Simulation summary

PBEsol predicts that wurtzite boron arsenide has a direction-averaged lattice contribution to the thermal conductivity at 300 K of 928.8 W/mK, a κ_lat ⊥ c at 300 K of 991.2 W/mK, a κ_ph ∥ c at 300 K of 804.0 W/mK and a Tr(κ_L)/3 at 300 K with zero isotopic mass variance of 1054 W/mK. Measurements on BAs (zincblende, F-43m) find a thermal conductivity of 11.4 W/(cm K) and a thermal conductivity of 1180 W/(m K) (single crystal, 298 K, isotopically pure 11B, highest of many spots, time-domain thermoreflectance).
PBEsol predicts that AgGaHg2Se4 (I-42m) (remark: doubtful) has a direction-averaged lattice contribution to the thermal conductivity at 300 K of 0.656 W/mK, a κ_lat ⊥ c at 300 K of 0.700 W/mK, a κ_ph ∥ c at 300 K of 0.569 W/mK and a Tr(κ_L)/3 at 300 K with zero isotopic mass variance of 0.658 W/mK.
PET-OMAD-S (machine-learned potential) gives ordered Sc0.5In0.5N (Pmmn) (P = 6 GPa) a direction-averaged lattice contribution to the thermal conductivity at 300 K of 13.66 W/mK and a Tr(κ_L)/3 at 300 K with zero isotopic mass variance of 13.67 W/mK.
PET-OMat-S+D3(BJ) (machine-learned potential) predicts that beta-beryllia (+1.2% biaxial strain parallel to (100)) has a direction-averaged lattice contribution to the thermal conductivity at 300 K of 197.0 W/mK, a κ_lat ⊥ c at 300 K of 155.5 W/mK, a κ_ph ∥ c at 300 K of 280.0 W/mK and a Tr(κ_L)/3 at 300 K with zero isotopic mass variance of 198.8 W/mK. As measured, unstrained BeO (P63mc) has a thermal conductivity of 270 W/(m K) (substrate ceramic) and a thermal conductivity of 2.5 W/(cm K), or 250 W/(m K) (approximate). As measured, unstrained BeO (bromellite, P63mc) has a thermal conductivity of 370 W/(m K) (in the basal plane).
PBEsol gives chalcopyrite copper indium sulfide (I-42d) (remark: doubtful: differences from other cells or methods may come from unequal k-meshes, smearings or other settings) a direction-averaged lattice contribution to the thermal conductivity at 300 K of 11.51 W/mK, a κ_lat ⊥ c at 300 K of 11.19 W/mK, a κ_ph ∥ c at 300 K of 12.15 W/mK and a Tr(κ_L)/3 at 300 K with zero isotopic mass variance of 11.57 W/mK. In the lab, CuInS2 (I-42d) shows a thermal conductivity of 0.037 W/(cm K) (chalcopyrite).
PBEsol predicts that delafossite copper scandium oxide (R-3m) has a direction-averaged lattice contribution to the thermal conductivity at 300 K of 15.59 W/mK, a κ_lat ⊥ c at 300 K of 14.77 W/mK, a κ_ph ∥ c at 300 K of 17.22 W/mK and a Tr(κ_L)/3 at 300 K with zero isotopic mass variance of 15.78 W/mK.
PBEsol predicts that CdCN2 (R-3m) (remark: doubtful: two programs disagree under PBEsol) has a direction-averaged lattice contribution to the thermal conductivity at 300 K of 6.976 W/mK, a κ_ph ∥ c at 300 K of 9.524 W/mK and a Tr(κ_L)/3 at 300 K with zero isotopic mass variance of 7.031 W/mK.
PET-OMat-S+D3(BJ) (machine-learned potential) predicts that InAl4PAs4 (R3m) (+3% biaxial strain in the (0001) plane) has a direction-averaged lattice contribution to the thermal conductivity at 300 K of 18.58 W/mK, a κ_lat ⊥ c at 300 K of 23.84 W/mK and a Tr(κ_L)/3 at 300 K with zero isotopic mass variance of 18.59 W/mK.
PET-MAD-S 1.6+D3(BJ) (machine-learned potential) gives zircon-type yttrium orthovanadate a direction-averaged lattice contribution to the thermal conductivity at 300 K of 9.102 W/mK, a κ_lat ⊥ c at 300 K of 7.497 W/mK, a κ_ph ∥ c at 300 K of 12.31 W/mK and a Tr(κ_L)/3 at 300 K with zero isotopic mass variance of 9.114 W/mK. Experimentally, it has a thermal conductivity of 9.6 W/(m K) (zircon, single crystal, along a, 300 K, undoped), a thermal conductivity of 8.9 W/(m K) (in the basal plane, 295 K, quasi-one-dimensional flash method) and a thermal conductivity of 12.1 W/(m K) (along c, 295 K, quasi-one-dimensional flash method).
PET-OMat-S+D3(BJ) (machine-learned potential) gives β-mercuric sulfide a direction-averaged lattice contribution to the thermal conductivity at 300 K of 1.407 W/mK and a Tr(κ_L)/3 at 300 K with zero isotopic mass variance of 1.410 W/mK.
PET-OMAD-S (machine-learned potential) gives wurtzite CdSe (P63mc) a direction-averaged lattice contribution to the thermal conductivity at 300 K of 7.927 W/mK, a κ_lat ⊥ c at 300 K of 7.546 W/mK, a κ_ph ∥ c at 300 K of 8.691 W/mK and a Tr(κ_L)/3 at 300 K with zero isotopic mass variance of 8.139 W/mK. Experimentally, it has a thermal conductivity of 0.09 W/(cm K), or 9 W/(m K) (hexagonal), a thermal conductivity of 6.2 W/(m K) (hexagonal, point group 6mm, single crystal, in the basal plane, 293 K) and a thermal conductivity of 6.9 W/(m K) (hexagonal, single crystal, along c).
PBEsol gives aluminum thiophosphate (AlPS4) (I-4) (+1.5% biaxial strain parallel to (001)) (remark: doubtful: two programs disagree under PBEsol) a direction-averaged lattice contribution to the thermal conductivity at 300 K of 5.679 W/mK, a κ_lat ⊥ c at 300 K of 5.411 W/mK, a κ_ph ∥ c at 300 K of 6.214 W/mK and a Tr(κ_L)/3 at 300 K with zero isotopic mass variance of 5.717 W/mK.
r²SCAN predicts that B3 magnesium telluride has a direction-averaged lattice contribution to the thermal conductivity at 300 K of 18.75 W/mK and a Tr(κ_L)/3 at 300 K with zero isotopic mass variance of 19.89 W/mK.
r²SCAN gives rock-salt ZnO (Fm-3m) (-0.75% uniaxial strain along [001]) a direction-averaged lattice contribution to the thermal conductivity at 300 K of 11.28 W/mK, a κ_lat ⊥ c at 300 K of 11.30 W/mK, a κ_ph ∥ c at 300 K of 11.26 W/mK and a Tr(κ_L)/3 at 300 K with zero isotopic mass variance of 11.45 W/mK. In the lab, unstrained ZnO (P63mc) shows a thermal conductivity of 0.6 W/(cm K), or 60 W/(m K) and a thermal conductivity of 54 W/(m K) (single crystal, along c, 300 K). In the lab, unstrained ZnO (wurtzite, P63mc) shows a thermal conductivity of 60 W/(m K) (in the basal plane).
PET-OMAD-S (machine-learned potential) predicts that Sn3As4 (P-43m) has a direction-averaged lattice contribution to the thermal conductivity at 300 K of 5.324 W/mK and a Tr(κ_L)/3 at 300 K with zero isotopic mass variance of 5.522 W/mK.
PET-MAD-S 1.6+D3(BJ) (machine-learned potential) gives RbAuS2 (P4/mbm) a direction-averaged lattice contribution to the thermal conductivity at 300 K of 5.063 W/mK, a κ_lat ⊥ c at 300 K of 1.458 W/mK, a κ_ph ∥ c at 300 K of 12.27 W/mK and a Tr(κ_L)/3 at 300 K with zero isotopic mass variance of 5.096 W/mK.